First-principles data

- monoclinic Hg2Mg4SSe4Te (space group Cm, No. 8): PET-MAD-S 1.6 (machine-learned potential) volume per atom 27.9 A^3/atom
- tetragonal BiGaO2S (space group P4mm, No. 99): HSE06+D3 volume per atom 15.9 A^3/atom
- rhombohedral Al2Bi3GaH3Rb3 (space group R3, No. 146), +3% uniaxial strain parallel to [1-100]: GGA-PBEsol volume per atom 27.6 A^3/atom
- monoclinic Cd4Hg2S3Se3 (space group Cm, No. 8): GGA-PBEsol volume per atom 26.6 A^3/atom
- titanium dioxide-II (space group Pbcn, No. 60): r²SCAN+D3(BJ)-ATM volume per atom 10.2 A^3/atom; vs expt.: TiO2 (P42/mnm): volume = 10.40 Å³/atom (diffraction)
- CsNO2 (space group Cm): PBEsol+D3(BJ) volume per atom 22.1 A^3/atom
- monoclinic NbAs2 (niobium diarsenide) (space group C2/m, No. 12), (100)-plane biaxial strain: +1.5%: N12 volume per atom 17.6 A^3/atom; vs expt.: unstrained NbAs2 (C2/m): volume = 18.01 Å³/atom (295 K, diffraction)
- Li2InGaSe4 (space group I-4), +2% uniaxial strain along [001]: r²SCAN volume per atom 24.9 A^3/atom
- rhombohedral BiF6K2Rb (space group R3, No. 146), (11-20)-plane biaxial strain: +2%: GGA-PBEsol volume per atom 21.2 A^3/atom
- orthorhombic GeTe2 (germanium ditelluride) (space group Pbcn, No. 60): N12 volume per atom 29.2 A^3/atom
- InTaO4 (space group Cmmm), -1% uniaxial strain along [100]: r²SCAN volume per atom 12.3 A^3/atom; vs expt.: unstrained InTaO4 (P2/c): volume = 11.98 Å³/atom (diffraction)
- trigonal Ca2DyS3 (space group P-3m1, No. 164): GGA-PBEsol volume per atom 21.8 A^3/atom
- 3R-niobium disulfide (space group R3m, No. 160), (0001)-plane biaxial strain: -0.5%: HSE06+D3(BJ) volume per atom 17.9 A^3/atom
- K2NiF4-type Ca2SiO4 (space group I4/mmm): rigid-ion Morse (force field) volume per atom 11.0 A^3/atom; vs expt.: Ca2SiO4 (P21/c): volume = 12.32 Å³/atom (diffraction)
- Cu2HgTiTe4 (space group I-42m): BEEF-vdW volume per atom 30.6 A^3/atom
- hexagonal Al3Cu2La (space group P6/mmm, No. 191): HSE volume per atom 17.8 A^3/atom
- AgInSb (space group Ima2): r²SCAN volume per atom 23.6 A^3/atom
- beta-magnesium arsenide (space group P-3m1, No. 164): GGA-PBEsol volume per atom 21.0 A^3/atom; vs expt.: Mg3As2 (Pn-3m): volume = 22.70 Å³/atom (diffraction)
- monoclinic AgAu5In (space group Cm, No. 8): r²SCAN volume per atom 18.0 A^3/atom
- Sc3CoIn2 (space group P4/mmm), -2.4% biaxial strain in the (110) plane: HSE volume per atom 19.8 A^3/atom
- Ba2CuO2F (space group R-3m), +2% biaxial strain in the (0001) plane: r²SCAN+D3(BJ)-ATM volume per atom 21.2 A^3/atom
- InGa3P2Sb2 (space group P3m1), -1.5% biaxial strain in the (0001) plane: PET-OMat-S (machine-learned potential) volume per atom 26.2 A^3/atom
- GaNbO4 (space group F-43m): MS2 volume per atom 25.6 A^3/atom; vs expt.: GaNbO4 (C2): volume = 12.59 Å³/atom (diffraction)
- cubic Mg7Sn (space group Fm-3m, No. 225): PET-MAD-S 1.6 (machine-learned potential) volume per atom 22.8 A^3/atom